DFT results

When unstrained Sr2TiO4 (I4/mmm) is measured, the volume is 13.58 Å³/atom (diffraction). With LAK, we obtain for K2NiF4-type Sr2TiO4 (+1% isotropic strain within the (110) plane) a volume of 14.2 Å³ per atom.
With PBE+D4, we obtain for ordered Zn0.5Hg0.5S (space group P-4m2) a volume of 22.6 Å³ per atom.
Calculations on InB3N2P2 (space group Pmm2) with PBEsol+D3(BJ) yield a volume of 12.9 Å³ per atom.
Calculations on PbFe2TiO6 (space group R3) (+0.5% isotropic strain within the (0001) plane) with SevenNet-l3i5 (machine-learned potential) yield a volume of 12.1 Å³ per atom.
When Ru (P63/mmc) is measured, the volume is 13.55 Å³/atom (diffraction). With DFT (r2SCAN), we obtain for hcp Ru (space group P63/mmc) a volume of 13.5 Å³ per atom.
Calculations on MnRhNiGe (space group F-43m) with DFT-PBE yield a volume of 13.3 Å³ per atom.
With DFT-PBE, we obtain for Tl2Te5 (space group I4/m) a volume of 37.4 Å³ per atom.
With PET-OMAD-S (machine-learned potential), we obtain for Cd2HgSe3 (space group I-4m2) a volume of 28.4 Å³ per atom.